DFT results

We ran MS2 on ordered Ge0.75Si0.25 (P-4m2) (+1.5% uniaxial strain along [001]) and found that its calculated smallest direct gap is 1.039 eV. When Cd2ZnSe3 (I-4m2) is calculated with PBE0@PBE, the calculated smallest direct gap is 2.327 eV. Experimentally, Cd2ZnSe3 (alloy, P63mc) has a band gap of 1.99 eV (295 K, photoluminescence). We ran GW (G0W0 from PBE) on ZnSiN2 (P3m1) and found that its calculated smallest direct gap is 1.995 eV. When HgZn2S3 (P3m1) is calculated with HSE06, the calculated smallest direct gap is 1.802 eV. When β-SiC (+1.5% uniaxial strain along [111]) is calculated with HSE06, the calculated smallest direct gap is 5.632 eV. Measurements on unstrained SiC (cubic, F-43m) find a smallest direct gap of 6.0 eV (300 K). When perovskite KTaO3 is calculated with WC, the calculated smallest direct gap is 2.747 eV. Experiment gives KTaO3 (Pm-3m) a smallest direct gap of 4.15 eV (295 K, spectroscopic ellipsometry). When perovskite KMgF3 is calculated with PBEsol, the calculated smallest direct gap is 7.428 eV. When zinc-blende BeSe (F-43m) (at 6 GPa) is calculated with HSE06@PBE, the calculated smallest direct gap is 5.959 eV. Experimentally, BeSe (zincblende, F-43m) at ambient pressure has a smallest direct gap of 5.5 eV (direct gap at zone centre). We ran HSE06@PBE on ZrPtGe (F-43m) (at 3 GPa) and found that its calculated smallest direct gap is 2.476 eV. When HfSiO4 (I41/amd) (at 12 GPa) is calculated with HSE06@PBE, the calculated smallest direct gap is 8.117 eV. We ran HSE06 on CaMg2N2 (P-3m1) (-2.4% biaxial strain in the (0001) plane) and found that its calculated smallest direct gap is 3.445 eV. Experiment gives unstrained CaMg2N2 (trigonal P-3m1) a band gap of 3.2 eV (powder, 300 K, diffuse reflectance). We ran r²SCAN on Au2S (Pn-3m) (-1% biaxial strain in the (001) plane) and found that its calculated smallest direct gap is 2.321 eV. When diamond cubic Si (Fd-3m) (at 2 GPa) is calculated with PBEsol, the calculated smallest direct gap is 2.529 eV. As measured, Si (diamond, Fd-3m) at ambient pressure has a smallest direct gap of 3.4 eV (approximate). We ran vdW-DF-cx on GeSiC2 (P-4m2) (+1% uniaxial strain along [001]) and found that its calculated smallest direct gap is 1.877 eV. When ordered Sc0.5Al0.5N (P4/mmm) is calculated with mBJ, the calculated smallest direct gap is 1.666 eV. We ran PBE0@PBE on ordered Mg0.5Cd0.5S (P3m1) (+3% uniaxial strain along [0001]) and found that its calculated smallest direct gap is 3.569 eV. When zinc-blende AlAs (+0.75% uniaxial strain along [111]) is calculated with LAK, the calculated smallest direct gap is 2.797 eV. Experimentally, unstrained AlAs (F-43m) has a smallest direct gap of 3.13 eV (Γ point). When Al3PSb2 (I-4m2) (+3.38% shear strain between [001] and [100]) is calculated with HSE06@PBE, the calculated smallest direct gap is 1.402 eV. We ran PBEsol on rock-salt RbH and found that its calculated smallest direct gap is 2.695 eV. Experiment gives RbH (Fm-3m) a band gap of 4.91 eV (powder, optical transmission). We ran PBE0@PBE on BaAlSiH (P3m1) (-2.4% uniaxial strain along [0001], other dimensions held) and found that its calculated smallest direct gap is 2.317 eV. We ran HSE06 on ordered Sc0.5Ga0.5N (P3m1) (+3% biaxial strain in the (0001) plane, other dimensions held) and found that its calculated smallest direct gap is 2.896 eV. We ran PBE0@PBE on C (Fd-3m) (-1.6% biaxial strain in the (001) plane) and found that its calculated smallest direct gap is 7.528 eV. Experimentally, unstrained C (diamond, Fd-3m) has a smallest direct gap of 7.02 eV (single crystal, 295 K, reflectance). We ran WC on Nowotny–Juza LiZnP and found that its calculated smallest direct gap is 1.525 eV. We ran GW (G0W0 from PBE) on rock-salt CaS (Fm-3m) (+1.5% biaxial strain in the (001) plane) and found that its calculated smallest direct gap is 4.993 eV. Experimentally, unstrained CaS (NaCl type, Fm-3m) has a smallest direct gap of 5.34 eV (single crystal, 2 K, direct gap at X point).